Simulation summary

Formula	Space group	Case	Functional	Remark	Result	lab value
kappa-carbide Fe3AlC	-	-	DFT (PBEsol)	doubtful	cell parameter a 3.692 Å; average nearest-neighbor distance ⟨d_NN⟩ 1.999 Å; average nearest-neighbor distance around Al (CN = 12) 2.610 Å	a = 3.758 Å (CaTiO3 type)
TiPtS2Se2	P-3m1, no. 164	antimony dopant on a platinum site, 1/4 substitution	rev-vdW-DF2	-	cell parameter a 3.564 Å; lattice parameter c 11.15 Å; average nearest-neighbor distance at the 6-coordinate dopant site 2.565 Å; ΔV/V (per-atom volumes) 2.172 %	-
AgAl	Pm, no. 6	ε_biaxial = +1.5%, strain plane (001)	DFT (PBEsol)	-	cell parameter a 5.660 Å; unit-cell parameter b 2.981 Å; lattice parameter c 7.792 Å	-
Li4Ag2PbBi	R3m, no. 160	aluminum dopant on a lithium site (next to 4 Ag and 4 Li), 1/16 substitution	DFT (PBEsol)	-	cell parameter a 4.720 Å; lattice parameter c 23.29 Å; average nearest-neighbor distance at the 8-coordinate dopant site 2.856 Å; ΔV/V (per-atom volumes) 0.744 %	-
TaAs	P-6m2	-	DFT (PBEsol)	-	cell parameter a 3.375 Å; lattice parameter c 3.459 Å	-
CuAu-ordered AlInAs2	P-4m2	-	DFT (PBEsol)	-	cell parameter a 4.153 Å; lattice parameter c 5.878 Å	-
trigonal GeSb4Te7	-	-	rev-vdW-DF2	-	cell parameter a 4.308 Å; lattice parameter c 23.49 Å	a = 4.25, c = 23.852 Å (trigonal)
ScAlAs2	R-3m, no. 166	-	DFT (PBE)	-	cell parameter a 3.806 Å; lattice parameter c 18.84 Å; crystallographic density D_x 4.675 g/cm3; average nearest-neighbor distance ⟨d_NN⟩ 2.672 Å; minimum atomic pair distance r_min 2.642 Å	-
NiWO4	P2/c	Cr substituting for Ni, 1 in 4	DFT (PBE)	-	cell parameter a 4.616 Å; unit-cell parameter b 5.695 Å; lattice parameter c 4.975 Å; average nearest-neighbor distance at the 6-coordinate dopant site 2.003 Å; ΔV/V (per-atom volumes) -0.077 %	-
Cu3Se2	Cm, no. 8	-	DFT (PBEsol)	-	cell parameter a 8.838 Å; unit-cell parameter b 8.838 Å; lattice parameter c 4.342 Å	-
TaSi2	P3_112, no. 151	zirconium dopant on a tantalum site, 1/9 substitution	DFT (r2SCAN)	-	cell parameter a 4.805 Å; lattice parameter c 6.591 Å; average nearest-neighbor distance at the 10-coordinate dopant site 2.741 Å; ΔV/V (per-atom volumes) 1.431 %	-
ZrSiS	P4/nmm, no. 129	-	DFT (r2SCAN)	-	cell parameter a 3.549 Å; lattice parameter c 8.142 Å; crystallographic density D_x 4.901 g/cm3; average nearest-neighbor distance ⟨d_NN⟩ 2.611 Å; minimum atomic pair distance r_min 2.510 Å	a = 3.544 Å (tetragonal), density = 4.91 g/cm³ (tetragonal, directly measured density)
Fe2P-type Pt2Ge	P-62m, no. 189	-	DFT (PBEsol)	-	cell parameter a 6.786 Å; lattice parameter c 3.432 Å; crystallographic density D_x 16.84 g/cm3; average nearest-neighbor distance ⟨d_NN⟩ 2.484 Å; minimum atomic pair distance r_min 2.435 Å	a = 6.68, c = 3.53 Å (Fe2P type)
Rb2PtC2	P-3m1, no. 164	-	DFT (r2SCAN)	-	cell parameter a 5.404 Å; lattice parameter c 5.203 Å; crystallographic density D_x 4.921 g/cm3; average nearest-neighbor distance ⟨d_NN⟩ 2.165 Å; minimum atomic pair distance r_min 1.270 Å	a = 5.369, c = 5.224 Å (diffraction)
trigonal Te	-	-	DFT (PBEsol)	-	cell parameter a 4.314 Å; lattice parameter c 5.962 Å; crystallographic density D_x 6.616 g/cm3; average nearest-neighbor distance ⟨d_NN⟩ 2.912 Å; minimum atomic pair distance r_min 2.912 Å	a = 4.457, c = 5.929 Å (hexagonal (A8), 293 K), density = 6.237 g/cm³ (293 K)
WMo3Se8	Pmm2, no. 25	niobium dopant on a molybdenum site (site 1 of 3), 1/6 substitution	rev-vdW-DF2	-	cell parameter a 3.328 Å; unit-cell parameter b 12.87 Å; lattice parameter c 5.765 Å; average nearest-neighbor distance at the 6-coordinate dopant site 2.571 Å; ΔV/V (per-atom volumes) 0.247 %	-
TaWCo6	P4/mmm, no. 123	-	DFT (r2SCAN)	-	cell parameter a 3.580 Å; lattice parameter c 7.166 Å	-
Ba5Si3	P4/ncc, no. 130	gallium dopant on a silicon site (next to 1 Si), 1/12 substitution	DFT (r2SCAN)	-	cell parameter a 8.524 Å; lattice parameter c 16.58 Å; average distance from the dopant atom to the nearest neighboring atom 2.489 Å; ΔV/V (per-atom volumes) 0.237 %	-
half-Heusler MnPtSn	F-43m, no. 216	-	DFT (PBEsol)	-	cell parameter a 6.119 Å	a = 6.264 Å (diffraction)
HgGeN2	P3m1	-	DFT (PBEsol)	-	cell parameter a 3.271 Å; lattice parameter c 5.924 Å	-
α-Ta2C	P-3m1	-	DFT (r2SCAN)	-	cell parameter a 3.113 Å; lattice parameter c 4.947 Å; crystallographic density D_x 14.95 g/cm3; average nearest-neighbor distance ⟨d_NN⟩ 2.192 Å; minimum atomic pair distance r_min 2.192 Å	a = 3.104, c = 4.939 Å (anti-CdI2 type, neutron powder diffraction), density = 15.1 g/cm³ (298 K)
Ga5AlP6	Pm, no. 6	-	DFT (PBE)	-	cell parameter a 6.738 Å; unit-cell parameter b 3.896 Å; lattice parameter c 9.532 Å; crystallographic density D_x 3.726 g/cm3; average nearest-neighbor distance ⟨d_NN⟩ 2.382 Å; conventional unit-cell parameter β 90.04 °	-
Ge	-	-	DFT (PBE)	-	cell parameter a 5.760 Å; crystallographic density D_x 5.050 g/cm3; average nearest-neighbor distance ⟨d_NN⟩ 2.494 Å; average nearest-neighbor distance around Ge (CN = 4) 2.494 Å	a = 5.66 Å, density = 5.323 g/cm³ (cubic, 298 K)
Co	Fm-3m, no. 225	-	DFT (PBE)	-	cell parameter a 3.521 Å	a = 3.544 Å (γ (β), face-centered cubic)